When PbBiTe4 (P2/m) is calculated with r2SCAN+rVV10, the energy of formation is -0.1 eV per atom.

When potassium vanadium tungsten oxide (KVWO6) (Cc, #9) is calculated with DFT-PBEsol, the energy of formation is -2.3 eV per atom.

When bismuth chloride (BiCl3) (P6_3, #173) is calculated with r2SCAN+D4, the energy of formation is -1.2 eV per atom. In the lab, BiCl3 (phase not stated) shows a formation enthalpy of -379.1 kJ/mol (298 K).

When lithium platinum hydride (Li3Pt3H4) (P2/m, #10) is calculated with DFT-r2SCAN, the energy of formation is -0.5 eV per atom.

When silver fluoride (AgF) (Cmcm, #63) is calculated with DFT-r2SCAN, the energy of formation is -1.1 eV per atom. As measured, AgF (Fm-3m) has a formation enthalpy of -204.6 kJ/mol, or -1.06 eV/atom (298 K).

We ran DFT-r2SCAN on Ca3C3Cl2 (Cmcm, #63) and found that its energy of formation is -1.3 eV per atom.

We ran DFT-r2SCAN on NASICON-type RbHf2(PO4)3 and found that its energy of formation is -3.0 eV per atom.

We ran DFT-r2SCAN on intermetallic ScPtAl (Pnma, #62) and found that its energy of formation is -1.2 eV per atom.

When ordered TlInSe0.5S1.5 (P-3m1, #164) is calculated with r2SCAN+rVV10, the energy of formation is -0.7 eV per atom.

When Cr4AlB4 (Immm) is calculated with DFT-r2SCAN, the energy of formation is -0.4 eV per atom.

When scandium tantalum carbide (ScTaC2) (P4/mmm, #123) is calculated with DFT-r2SCAN, the energy of formation is -0.8 eV per atom.

We ran DFT-r2SCAN on zirconium niobium carbide (ZrNb3C4) (P-3m1, #164) and found that its energy of formation is -0.7 eV per atom.

We ran DFT-r2SCAN on magnesium zinc fluoride (Mg2ZnF6) (P4_2/mnm, #136) and found that its energy of formation is -3.4 eV per atom.

When Na2TlSbSe3 (P2_13, #198) is calculated with r2SCAN+rVV10, the energy of formation is -0.7 eV per atom.

When MoAlB MAB phase (Cmcm, #63) is calculated with DFT-PBEsol, the energy of formation is -0.5 eV per atom. When it is measured, the formation enthalpy is -132 kJ/mol (layered orthorhombic MoAlB, ceramic, 298 K, thermal analysis and calorimetry with literature data for MoB and Al).

We ran r2SCAN+rVV10 on KGeTaS5 (P1, #1) and found that its energy of formation is -1.0 eV per atom.